Within PET-MAD-S 1.6 (machine-learned potential), HfTiN (space group Cmmm) is found to have a volume per atom of 13.8 Å³/atom.
Within GGA-PBE, PtAl (space group P4/mmm) is found to have a volume per atom of 14.8 Å³/atom.
Within PET-OMAD-S (machine-learned potential), alpha-Sn (space group Fd-3m, no. 227) is found to have a volume per atom of 34.8 Å³/atom. Experiment gives it a volume of 34.19 Å³/atom (diffraction).
orthorhombic Pt3Au2Ag (space group Amm2, no. 38) was studied in PET-OMat-S (machine-learned potential), where its volume per atom equals 16.6 Å³/atom.
Within SevenNet-0 (machine-learned potential), monoclinic HfMoWTiO8 (space group Pm, no. 6) (remark: doubtful: it relaxed to a cell whose proportions differ from the given one's by over 8%) is found to have a volume per atom of 12.2 Å³/atom.
spinel Hf3N4 was studied in PET-OMat-S (machine-learned potential), where its volume per atom equals 13.3 Å³/atom. In experiments on Hf3N4 (I-43d), the volume is 10.75 Å³/atom (diffraction).
Within MACE-MPA-0 (machine-learned potential), tetragonal MoFePt2 (space group P4/mmm, no. 123) is found to have a volume per atom of 14.8 Å³/atom.
Within PBE+D3(BJ), rhombohedral SbGaSe2Te (space group R3m, no. 160) is found to have a volume per atom of 25.1 Å³/atom.
Within GGA-PBEsol, monoclinic La2SeO6 (space group C2/c, no. 15) is found to have a volume per atom of 14.1 Å³/atom.
Within GGA-PBEsol, triclinic Si6Ge5C (space group P1, no. 1) is found to have a volume per atom of 20.2 Å³/atom.
Within PBE+D3(BJ), rhombohedral BiSbTe3 (space group R3m, no. 160) is found to have a volume per atom of 32.3 Å³/atom.
monoclinic HfZrSe2Te2 (space group C2/m, no. 12) was studied in rev-vdW-DF2, where its volume per atom equals 28.6 Å³/atom.
orthorhombic HfZrTi2O8 (space group Amm2, no. 38) was studied in GGA-PBEsol, where its volume per atom equals 10.3 Å³/atom.
Within GGA-PBE, trigonal CdHgZn2S4 (space group P3m1, no. 156) is found to have a volume per atom of 23.2 Å³/atom.
Within TPSS, AlIn (space group P4/mmm) is found to have a volume per atom of 21.3 Å³/atom.
In3GaO6 (space group R3) was studied in MACE-MPA-0+D3(BJ) (machine-learned potential), where its volume per atom equals 12.1 Å³/atom.
Within MACE-MPA-0 (machine-learned potential), tetragonal W3MoO12 (space group P4mm, no. 99) is found to have a volume per atom of 14.5 Å³/atom.
trigonal Ga2SeS (space group P3m1, no. 156) was studied in PBE+D3(BJ), where its volume per atom equals 22.9 Å³/atom.
C (space group Fd-3m) was studied in CHGNet 0.3.0+D3(BJ) (machine-learned potential), where its volume per atom equals 5.6 Å³/atom. In experiments on it, the volume is 5.67 Å³/atom (diffraction).
Within GGA-PBE, orthorhombic RhCo2 (space group Immm, no. 71) is found to have a volume per atom of 12.2 Å³/atom.
Within GGA-PBEsol, hcp Y (space group P63/mmc, no. 194) is found to have a volume per atom of 31.2 Å³/atom. In experiments on Y (P63/mmc), the volume is 33.79 Å³/atom (diffraction).
monoclinic Hf6CN5 (space group C2/m, no. 12) was studied in GGA-PBEsol, where its volume per atom equals 11.5 Å³/atom.
rhombohedral NaCrSe2 (space group R-3m, no. 166) was studied in GGA-PBEsol, where its volume per atom equals 20.2 Å³/atom. When it is measured, the volume is 20.34 Å³/atom (4 K, diffraction).
Within PBE+D3(BJ), InGaSeTe (space group P3m1) is found to have a volume per atom of 29.7 Å³/atom.
ZnGeO3 (space group R32) was studied in MACE-MPA-0 (machine-learned potential), where its volume per atom equals 10.2 Å³/atom.
Within GGA-PBEsol, hexagonal Hf3Sn3O2 (space group P-62m, no. 189) is found to have a volume per atom of 19.4 Å³/atom.
Within MACE-MPA-0 (machine-learned potential), hexagonal Fe3Sn (space group P63/mmc, no. 194) is found to have a volume per atom of 14.2 Å³/atom. Experimentally, it has a volume of 13.98 Å³/atom (diffraction).
Within MACE-MPA-0 (machine-learned potential), rhombohedral Fe2Co2PdPtMn2 (space group R3m, no. 160) is found to have a volume per atom of 13.3 Å³/atom.
Within GGA-PBEsol, orthorhombic Zr3RhCu2 (space group Cmmm, no. 65) is found to have a volume per atom of 16.9 Å³/atom.
Within GGA-PBEsol, trigonal Li5In4 (space group P-3m1, no. 164) is found to have a volume per atom of 18.7 Å³/atom.
tetragonal NbTaC2 (space group P4/mmm, no. 123) was studied in GGA-PBE, where its volume per atom equals 11.2 Å³/atom.
Within GGA-PBEsol, trigonal TiO2 (space group P3121, no. 152) is found to have a volume per atom of 19.7 Å³/atom. In experiments on TiO2 (P42/mnm), the volume is 10.41 Å³/atom (diffraction).